Computed values

[PBE+D3(BJ)] ordered InTe0.5Se0.5, atomically thin sheet, two layers, turned 180°, Se over In: calculated VBM–CBM gap = 0.86 eV
[PBE] AlInMnNi in P4mm, No. 99, 1 + 1 superlattice: average volume per atom = 14.6 Å³/atom
[r2SCAN+D3(BJ)] MgI2, sheet, two layers, turned 180°, I over I: electron affinity (EA) = 2.51 eV
[PBEsol] Co2Ni2GeSi3 in Pm, No. 6: a = 5.222 Å, lattice constant b = 3.155 Å, lattice parameter c = 5.788 Å, crystallographic density Dx = 6.829 g/cc, mean nearest-neighbour (NN) spacing = 2.270 Å, conventional unit-cell parameter β = 90.03 deg
[PBE+D3(BJ)] GaS, atomically thin sheet, two layers, parallel, S over a hollow: electron affinity (EA) = 3.89 eV
[HSE06] GeBi2SeTe3, sheet (remark: doubtful): VBM depth below vacuum = 4.83 eV
[HSE03] CoO2, atomically thin sheet, two layers, parallel, O over O: highest spin magnetic moment among all atomic sites = 1.140 μ_B
[PBEsol] β-TeO3: calculated VBM–CBM gap = 1.36 eV; vs experiment: band gap = 3.1 eV (reanalysis of a published diffuse reflectance spectrum)
[PBEsol] Zn6SSe5 in Cm, No. 8: calculated VBM–CBM gap = 1.34 eV
[PBEsol] Ag2Cu2NiPdSn2 in Pm, No. 6, 2 + 2 superlattice: average volume per atom = 15.3 Å³/atom
[LDA] MoSe2, atomically thin sheet: electron affinity (EA) = 3.94 eV
[LDA] CoNi3Al4Si4 in P21/m, No. 11, 4 + 4 superlattice: calculated VBM–CBM gap = 0.00 eV
[MACE-MPA-0 (machine-learned potential)] Mg3S2Se in P-3m1: average volume per atom = 18.7 Å³/atom
[PBE] Au2CuPdIn3Sn in Pmm2, No. 25, 1 + 1 superlattice: DOS near EF (about ±0.4 eV) = 0.355 states/eV per atom
[PBE] FeI2, atomically thin sheet, two layers, parallel, I over Fe: calculated VBM–CBM gap = 0.00 eV
[PBE+D3(BJ)] InTe, atomically thin sheet, two layers, parallel, Te over a hollow (remark: doubtful): electron affinity (EA) = 3.97 eV
[r2SCAN] YAuGe in P63mc (remark: doubtful): DOS near EF (about ±0.4 eV) = 0.162 states/eV per atom
[HSE06] Sb2SeTe2, sheet, two layers, turned 180°, Se over Te: calculated direct band gap = 0.665 eV
[PBE] Co4Mn2TiSb in P4/nmm, 2 + 2 superlattice: crystallographic density Dx = 8.210 g/cc, mean nearest-neighbour (NN) spacing = 2.554 Å, a = 4.184 Å, lattice parameter c = 11.91 Å, mean nearest-neighbour (NN) distance of titanium for a coordination number of 8 = 2.540 Å, mean nearest-neighbour (NN) distance of antimony for a coordination number of 8 = 2.596 Å
[r2SCAN] SrLaGe4 in P6/mmm, 2 + 2 superlattice: DOS near EF (about ±0.4 eV) = 0.463 states/eV per atom
[MS2] HfTiSi2C4 in P3m1, No. 156, 1 + 1 superlattice: reciprocal of the direction-averaged inverse hole effective mass = 2.038 m_e
[PBEsol] ordered Cs0.5Rb0.5Br in P4/mmm, No. 123, 1 + 1 superlattice (remark: doubtful): reciprocal of the direction-averaged inverse hole effective mass = 1.121 m_e
[PET-OMat-S (machine-learned potential)] MoGeSi in Cmmm, No. 65: bulk modulus = 177 GPa
[PBEsol] MnCoPt3Ni3 in Pmm2, No. 25, 1 + 1 superlattice: average volume per atom = 12.6 Å³/atom
[PBEsol] CoPtNi in P3m1, No. 156: a = 2.617 Å, lattice parameter c = 6.210 Å, crystallographic density Dx = 14.09 g/cc, mean nearest-neighbour (NN) spacing = 2.481 Å, mean nearest-neighbour (NN) distance of platinum for a coordination number of 12 = 2.629 Å
[r2SCAN] AlAg in Pmma, No. 51, 3 + 3 superlattice: average volume per atom = 16.5 Å³/atom; vs experiment: AlAg (R-3m): volume = 17.18 Å³/atom (diffraction)
[PW91] WSe2, sheet, two layers, parallel, Se over a hollow: calculated direct band gap = 1.569 eV
[PBEsol] TaNbO4F2 in Pmmm, No. 47, 3 + 3 superlattice (remark: doubtful): reciprocal of the direction-averaged inverse hole effective mass = 1.732 m_e
[MACE-MPA-0 (machine-learned potential)] Nb2Re in Fmmm, No. 69: G_VRH = 81.69 GPa, E_Hill = 222.3 GPa, maximum phonon frequency at Γ (simulation cell) = 224.2 cm⁻¹, Poisson's ratio νH in the Hill approximation = 0.361, aggregate compressional wave velocity VP = 5.556 km/s, vt (polycrystal) = 2.594 km/s
[PBEsol] CoNiCu2 in P2/m, No. 10, 1 + 1 superlattice (remark: doubtful: it includes the strain energy of another functional's geometry): E_f = 0.07 eV per atom
[PET-OMAD-S+D3(BJ) (machine-learned potential)] WSTe, sheet, two layers, turned 180°, S over a hollow: bilayer binding energy = 1.024 J m⁻²
[PET-OMat-S (machine-learned potential)] Ta2Nb2CN2 in I-4m2, No. 119, 1 + 1 superlattice: bulk modulus = 288 GPa